{"compound": "Au₄SrAs₂", "space_group": "#166", "method": "DFT (PBEsol)", "V/N [Å^3/atom]": 20.2}
{"compound": "Al₂GeTe", "space_group": "#122", "method": "r2SCAN meta-GGA", "V/N [Å^3/atom]": 26.8}
{"compound": "Hf3WN4", "space_group": "Cmmm", "method": "DFT-LDA", "V/N [Å^3/atom]": 10.8}
{"compound": "BaAlGaSe₄", "space_group": "#40", "method": "PET-OMat-S+D3(BJ) (machine-learned potential)", "V/N [Å^3/atom]": 28.5}
{"compound": "tellurium disulfide", "space_group": "#166", "method": "rVV10", "V/N [Å^3/atom]": 25.6}
{"compound": "MoSi2-type Au₂Al", "system": "(001) biaxial strain, ε = +1%", "method": "EAM (force field)", "V/N [Å^3/atom]": 17.5}
{"compound": "Lu₂AsTe", "space_group": "#160", "method": "DFT (PBEsol)", "V/N [Å^3/atom]": 24.3}
{"compound": "SICl", "space_group": "#1", "method": "SevenNet-l3i5+D3(BJ) (machine-learned potential)", "V/N [Å^3/atom]": 33.4}
{"compound": "BiTaO4", "space_group": "I41/a", "expt.": "BiTaO4 (Pnna): volume = 13.72 Å³/atom (diffraction)", "method": "r2SCAN meta-GGA", "V/N [Å^3/atom]": 13.4}
{"compound": "rhombohedral graphite (carbon)", "space_group": "#166", "system": "(0001) biaxial strain, ε = -1.6%", "expt.": "unstrained C (R-3m): volume = 8.74 Å³/atom (diffraction)", "method": "GFN1-xTB (tight binding)", "V/N [Å^3/atom]": 8.3}
{"compound": "CsRbV₂N₄", "space_group": "#216", "method": "HSE06 hybrid DFT", "V/N [Å^3/atom]": 17.5}
{"compound": "YPtNi", "space_group": "#74", "method": "HSE06 hybrid DFT", "V/N [Å^3/atom]": 16.8}
{"compound": "WNbRuNi", "space_group": "#47", "method": "HSE06 hybrid DFT", "V/N [Å^3/atom]": 14.2}
{"compound": "TaWSi₂C₄", "space_group": "#156", "method": "HISS", "V/N [Å^3/atom]": 11.6}
{"compound": "LiScSSe", "space_group": "#9", "method": "r2SCAN meta-GGA", "V/N [Å^3/atom]": 24.7}
{"compound": "SrAuGe₃", "space_group": "#107", "method": "SevenNet-0 (machine-learned potential)", "V/N [Å^3/atom]": 22.5}
{"compound": "LuZrTi2P2", "space_group": "I4mm", "system": "+1.5% biaxial strain in the (001) plane", "method": "DFT-LDA", "V/N [Å^3/atom]": 16.5}
{"compound": "Ag₅Sn₂", "space_group": "#123", "method": "r2SCAN meta-GGA", "V/N [Å^3/atom]": 20.4}
{"compound": "low-pressure magnesium boron nitride", "system": "(0001) biaxial strain, ε = +0.75%", "expt.": "unstrained Mg3BN3 (P63/mmc): volume = 12.46 Å³/atom (diffraction)", "method": "r2SCANh", "V/N [Å^3/atom]": 12.4}
{"compound": "RbLiTeO4", "space_group": "I-4", "method": "r2SCAN meta-GGA", "V/N [Å^3/atom]": 18.5}
{"compound": "Zn₃GaAlS₆", "space_group": "#160", "method": "HSE06+D3(BJ)", "V/N [Å^3/atom]": 18.8}
{"compound": "GaAl₄As₂Sb₃", "space_group": "#119", "method": "DFT (PBEsol)", "V/N [Å^3/atom]": 26.6}
{"compound": "Hf₂ZrGeO₈", "space_group": "#82", "method": "DFT (PBEsol)", "V/N [Å^3/atom]": 10.8}
{"compound": "alpha-magnesium sulphate", "system": "external pressure of 2.5 GPa", "expt.": "MgSO4 (Cmcm) at ambient pressure: volume = 11.03 Å³/atom (300 K, diffraction)", "method": "DFT (PBEsol)", "V/N [Å^3/atom]": 10.8}